DFT results

## KV2O4(IO3)3 [Ima2], on the r2SCAN structure
CAM-B3LYP results
calculated lowest direct bandgap: 5.76 eV

## delta-H2Ti [Fm-3m]
rev-vdW-DF2 results
average volume per atom: 7.1 Å³/atom
experiment: volume 7.25 Å³/atom (diffraction)

## Ba2HgS5 [Pnma]
LDA results
calculated lowest direct bandgap: 1.55 eV

## N2OSi2 [Cmc2_1]
r²SCANh results
calculated E_gap: 6.44 eV

## pyrite-type As2Pt
HSE06+D3 results
stiffness matrix element C33: 384 GPa
stiffness matrix element C44: 90.5 GPa
stiffness matrix element C66: 90.5 GPa

## hexagonal NbSi2
optB86b-vdW results
ΔH_f: -0.55 eV per atom
experiment: formation enthalpy -32.1 kcal/mol, or -0.464 eV/atom (298 K)

## B6Y [Pm-3m]
LAK results
stiffness matrix element C33: 480 GPa
stiffness matrix element C44: 37.1 GPa
stiffness matrix element C66: 37.1 GPa

## Ba2NiWO6 [Fm-3m]
MS2 results
remark: in its own antiferromagnetic order
total magnetic moment per atom: 0.00 μB/atom

## cubic BH4Rb [F-43m]
GGA-PBE results
average volume per atom: 14.5 Å³/atom

## MnPS3 [C2/m]
r²SCAN+D4 results
calculated lowest direct bandgap: 1.98 eV
experiment: band gap 3.0 eV (monoclinic)

## Sn2P2S6 [Pc]
r²SCAN results
ΔH_f: -0.41 eV per atom

## BaV6O11 [P63/mmc]
AM05 results
average volume per atom: 10.3 Å³/atom

## rutile CoF2
BLYP results
stiffness matrix element C33: 176 GPa
stiffness matrix element C44: 32.7 GPa
stiffness matrix element C66: 73.6 GPa

## wurtzite OZn
r²SCAN results
ε_s: 9.0
experiment: static permittivity 8.5 (wurtzite, averaged)

## H-form O10P4
optB88-vdW results
average volume per atom: 14.0 Å³/atom
experiment: volume 14.48 Å³/atom (diffraction)

## BiCl6Cs2Na [Fm-3m]
optB88-vdW results
calculated E_gap: 3.73 eV
experiment: optical gap 3.1 eV (powder, diffuse reflectance)

## Ni2Si [Pnma]
rVV10 results
stiffness matrix element C33: 318 GPa
stiffness matrix element C44: 50.4 GPa
stiffness matrix element C66: 64.9 GPa

## B4Tb [P4/mbm]
HSE results
K_0: 188 GPa
experiment: bulk modulus 176.1 GPa (powder, 295 K, diamond-cell XRD to 10 GPa)

## BiO8Se2V [P2_1/c]
r²SCAN+D4 results
ΔH_f: -1.47 eV per atom

## BaGa2O8Si2 [C2/c]
r²SCAN0 results
calculated lowest direct bandgap: 7.20 eV

## lawsonite (CaAl2Si2O7(OH)2·H2O) [Cmcm]
r²SCAN+D3 results
ΔH_f: -2.60 eV per atom
experiment: formation enthalpy -4859 kJ/mol for CaAl2Si2O7(OH)2(H2O) (lawsonite, 298 K)

## C15 ZrFe2 [Fd-3m]
rev-vdW-DF2 results
stiffness matrix element C33: 233 GPa
stiffness matrix element C44: 81.0 GPa
stiffness matrix element C66: 81.0 GPa

## MgIn2S4 [Imma]
r²SCAN0 results
K_0: 80 GPa

## CdCl2 [R-3m]
BEEF-vdW results
average volume per atom: 27.5 Å³/atom
experiment: volume 24.94 Å³/atom (diffraction)